The (010) surface of PdS2 (palladium disulfide) (space group #61) (8.4 Å film) was studied in DFT-PBEsol, where its electronic density of states near the Fermi level (within about 0.2 eV) equals 0.206 states/eV per atom.
Within DFT-PBE, the (010) surface of Bi2Sb2Se3Te3 (space group #8) (6.3 Å film) is found to have a surface formation energy of 0.2 J/m2.
A neutral vacancy on the Se sublattice in ordered MoS1.5Se0.5 (space group #164) (36-atom cell, from the pure elements) was studied in DFT-PBE (remark: doubtful: it includes the strain energy of another functional's geometry), where its formation enthalpy equals 2.0 eV.
Within DFT-PBE, a Mo-on-Ta substitution in C15 TaCo2 (space group #227) (25% Mo) is found to have a unit-cell edge length a of 6.692 Å, a mean distance between the dopant and its 16 nearest neighbours of 2.795 Å and an atomic volume change ΔΩ/Ω0 of -1.240 %.
Within MACE-MPA-0 (machine-learned potential), the (100) surface of MoCoNiSi6 (space group I4mm) (3.6 Å film) is found to have a surface formation energy of 1.4 J/m2.
The (100) surface of ScGaO3 (space group #12) (12.7 Å film) was studied in DFT-PBE, where its ionization potential (IP) equals 6.5 eV.
The (11-20) surface of CoCu (space group #187) (6.1 Å film) was studied in DFT-PBEsol, where its mean NN distance equals 2.359 Å, its separation of the film's two opposite outermost atomic planes equals 4.915 Å and its minimum atomic pair distance r_min equals 2.286 Å.
Within MACE-MPA-0 (machine-learned potential), the (11-20) surface of V2STe2 (space group P-6m2) (5.6 Å film) is found to have a surface formation energy of 0.3 J/m2.
Within DFT-PBEsol, a neutral vacancy on the Mo sublattice in TiMoRh3Co3 (space group #99) (32-atom cell) is found to have an electronic density of states near the Fermi level (within about 0.4 eV) of 1.105 states/eV per atom and a DOS spin polarization near EF of -4.57 %.
The (11-20) surface of CoRhAl (space group P3m1) (4.0 Å film) was studied in DFT-PBEsol, where its magnetization M equals 0.6 μB per atom.
A P-on-S substitution (site 2 of 2) in Cd5S2SeTe2 (space group #8) (1 in 6) was studied in PET-OMat-S (machine-learned potential), where its substitution energy equals 1.6 eV.
The (0001) surface of D024 HfPd3 (space group P63/mmc) (20.9 Å film) was studied in DFT-PBE, where its surface formation energy equals 1.5 J/m2.
Within DFT (LDA), a sheet of MgAu2SiS4 (space group Pmn21) (2 layers) is found to have an ionization potential (IP) of 5.6 eV.
Within PBE+D3(BJ), an atomically thin sheet of Sb2Te3 (antimony telluride) is found to have an ionization potential (IP) of 4.9 eV.
Within DFT-PBEsol, a Pb-on-Ba substitution in cubic perovskite barium ruthenate (1 in 7) is found to have a unit-cell edge length a of 3.970 Å, a mean distance between the dopant and its 12 nearest neighbours of 2.786 Å and an atomic volume change ΔΩ/Ω0 of -0.436 %.
Ba4SnPbO8 (space group #65) was studied in DFT-r2SCAN (remark: doubtful: the cell and its end members may not have kept one structure), where its mixing enthalpy with respect to I4/mmm Ba2PbO4 and I4/mmm Ba2SnO4 equals 0.886 meV/atom.
Within PBE+D3(BJ), an As-on-Te substitution (site 3 of 3) in ordered GaTe0.75S0.25 (space group #156) (16.7% As) is found to have a unit-cell edge length a of 3.945 Å, a lattice parameter c of 15.96 Å, a mean distance between the dopant and its 3 nearest neighbours of 2.462 Å and an atomic volume change ΔΩ/Ω0 of -3.352 %.
Within DFT-PBEsol, the (0001) surface of CoCu2 (space group #164) (6.3 Å film) (remark: doubtful: it includes the strain energy of another functional's geometry) is found to have a surface formation energy of 1.8 J/m2.
Within PBE+D3(BJ), the (11-20) surface of rhombohedral BiAlO3 (5.4 Å film) is found to have an E_vac − E_CBM of 2.7 eV.
Within r2SCAN+D4, the (100) surface of cotunnite-type CaH2 (space group Pnma) (5.9 Å film) is found to have a calculated direct band gap of 3.728 eV.
Within DFT-HSE06, Hg substituting for In in Cs6InAs3 (space group P21/m) (1 in 4) (remark: doubtful) is found to have a calculated largest spacing between adjacent energy levels near the Fermi level of 0.587 eV.
Within DFT-PBE, beta-yttrium disilicate (space group #12) is found to have a ΔHf of -3.3 eV/atom.
Within DFT-PBE, the (010) surface of HfTiSi2 (space group P21/m) (5.5 Å film) (remark: doubtful: it includes the strain energy of another functional's geometry) is found to have a surface formation energy of 1.9 J/m2.
The (11-20) surface of Sn4PbS3Te2 (space group R3m) (6.5 Å film) was studied in PW91, where its ionization potential (IP) equals 4.4 eV.
CdMg4ZnSe6 (space group #156) was studied in HSE03, where its calculated Eg equals 2.5 eV.
Within DFT-r2SCAN, the (001) surface of high-temperature clinoenstatite (MgSiO3) (space group C2/c) (4.9 Å film) is found to have a surface formation energy of 1.2 J/m2.
3C-silicon carbide was studied in DFT-PBEsol, where its V/N equals 10 Å³/atom. As measured, it has a volume of 10.35 Å³/atom (diffraction).
The (11-20) surface of ordered Ta0.5Nb0.5C (space group #187) (9.1 Å film) was studied in DFT-PBE, where its electronic density of states near the Fermi level (within about 0.2 eV) equals 0.549 states/eV per atom.
Within DFT-PBE, the (010) surface of ZrGeSi (space group #43) (4.6 Å film) is found to have a surface formation energy of 1.4 J/m2.
Cu substituting for Pt in C15 CaPt2 (space group Fd-3m) (1 in 16) was studied in PET-OMAD-S (machine-learned potential), where its substitution energy equals 0.7 eV.
Within DFT-PBE, VO2(B) (space group C2/m) is found to have a minimum atomic pair distance r_min of 1.693 Å.
Within DFT-r2SCAN, Mg2ZnSi2GeP6 (space group #8) is found to have a V/N of 21 Å³/atom.